DFT results

1. trigonal SnZrHfTe₆ (P3m1): r2SCAN+rVV10 a-axis lattice constant 4.028 Å, c 20.34 Å, mass per unit volume 6.704 g/cm³, mean nearest-neighbor separation 2.913 Å, minimum first-shell distance around Zr 2.915 Å, longest Zr–neighbour distance in the first coordination sphere 2.916 Å
2. tetragonal In₅P₂As₃ (I-4m2), -0.8% equibiaxial strain in (110): hybrid DFT (HSE06) a-axis lattice constant 4.257 Å, c 29.84 Å, mass per unit volume 5.286 g/cm³, mean nearest-neighbor separation 2.594 Å, minimum first-shell distance around P 2.565 Å, longest P–neighbour distance in the first coordination sphere 2.566 Å
3. Pb7S5Se2 (R-3m): DFT (r2SCAN) a-axis lattice constant 4.266 Å, c 73.13 Å, mass per unit volume 7.646 g/cm³, mean nearest-neighbor separation 3.010 Å, minimum first-shell distance around S 2.992 Å, longest S–neighbour distance in the first coordination sphere 2.997 Å
4. Sc3Y2Ga2N7 (R3m), at 6 GPa: DFT (r2SCAN) a-axis lattice constant 3.206 Å, c 53.93 Å, mass per unit volume 5.708 g/cm³, mean nearest-neighbor separation 2.230 Å, minimum first-shell distance around Y 2.329 Å, longest Y–neighbour distance in the first coordination sphere 2.354 Å
5. triclinic C₄H₈N₁₀O₈ (P-1), external pressure of 2 GPa: r2SCAN+D3(BJ) a-axis lattice constant 5.653 Å, unit-cell parameter b 7.075 Å, c 7.769 Å, mass per unit volume 2.059 g/cm³, mean nearest-neighbor separation 1.196 Å, minimum first-shell distance around C 1.311 Å [expt.: C4H8N10O8 (P-1): a = 5.769, b = 7.321, c = 8.406 Å (single crystal, 296 K, single-crystal X-ray diffraction, on the paper's own axes)]
6. rhombohedral GaIn₃Se₄ (R3m), +1% equibiaxial strain in (0001): HSE06+D3 a-axis lattice constant 3.993 Å, c 50.63 Å, mass per unit volume 5.202 g/cm³, mean nearest-neighbor separation 2.606 Å, minimum first-shell distance around In 2.627 Å, longest In–neighbour distance in the first coordination sphere 2.787 Å
7. Pd2AuTe6 (P-31m): DFT (r2SCAN) a-axis lattice constant 7.131 Å, c 5.186 Å, mass per unit volume 8.546 g/cm³, mean nearest-neighbor separation 2.741 Å
8. L12 Ir₃Zr: DFT-PBEsol a-axis lattice constant 3.935 Å, mass per unit volume 18.20 g/cm³, mean nearest-neighbor separation 2.783 Å [expt.: a = 3.94 Å (diffraction)]